Calculated properties

Cu2Si (Immm)
functional: HISS
theoretical band-gap energy: 0.00 eV

Mg2HgSeTe2 (P1)
functional: GW (G0W0@HSE06)
theoretical band-gap energy: 2.28 eV

ordered Cd0.25Zn0.75Se0.25S0.75 (Amm2)
functional: evGW0@PBEsol
theoretical band-gap energy: 2.20 eV

LuNbAl4 (F-43m)
functional: DFT-r2SCAN
theoretical band-gap energy: 0.00 eV

CdInPSe (R3m), constrained to the CdInPS lattice
functional: LMBJ
theoretical band-gap energy: 1.78 eV

NbMo4Si (Amm2), [001] axis strained uniaxially by -1%
functional: DFT-r2SCAN
theoretical band-gap energy: 0.00 eV

GeC (germanium carbide) (P4_2/mnm)
functional: LAK
theoretical band-gap energy: 2.78 eV

Ti3Pd (Pm-3n)
functional: r2SCAN+SOC
theoretical band-gap energy: 0.00 eV

MoSSe (Cm), +2.25% (100) biaxial strain, out-of-plane dimension fixed
functional: HSE06+D3(BJ)
theoretical band-gap energy: 1.07 eV
experiment: MoSSe (P3m1): band gap = 1.96 eV (film, 1 layer, 13 K, scanning tunnelling spectroscopy)

SnMoSe4 (Cm)
functional: rVV10
theoretical band-gap energy: 0.00 eV

NaScAg2Cl6 (R3)
functional: r2SCAN+D3(BJ)-ATM
theoretical band-gap energy: 3.08 eV

Sn2Si3C4Ge (R3m)
functional: DFT-HSE06
theoretical band-gap energy: 0.00 eV

OsCu5 (Cmmm)
functional: DFT-r2SCAN
theoretical band-gap energy: 0.00 eV

VClBr3 (Pmn21), at 1 GPa
functional: sX-LDA
theoretical band-gap energy: 1.75 eV

zinc metagermanate ilmenite
functional: DFT-HSE06
theoretical band-gap energy: 4.42 eV

GaBP2 (P3m1), +3% biaxial strain in the (0001) plane, other dimensions held
functional: DFT-r2SCAN
theoretical band-gap energy: 0.57 eV

LuNbO4 (Cmc21)
functional: DFT-PBEsol
theoretical band-gap energy: 2.90 eV

Mg6HgSe3Te4 (R3m)
functional: HISS
theoretical band-gap energy: 1.92 eV

ordered Mg0.125Zn0.875O (P3m1), ε_biax = -1.5% in the (0001) plane
functional: DFT-PBEsol
theoretical band-gap energy: 0.97 eV

Ca2HfZrP4 (P2/m)
functional: DFT-PBEsol
theoretical band-gap energy: 0.00 eV

InGaAlP3 (P3m1)
functional: DFT-HSE06
theoretical band-gap energy: 1.99 eV

Al4N3As (Cm)
functional: optB88-vdW
theoretical band-gap energy: 0.00 eV

Pb2HgZn3Te6 (P3m1)
functional: DFT-r2SCAN
theoretical band-gap energy: 0.47 eV

LaCuOTe (P4/nmm)
functional: WC
theoretical band-gap energy: 1.19 eV
experiment: band gap = 2.31 eV (P4/nmm, 298 K, bulk)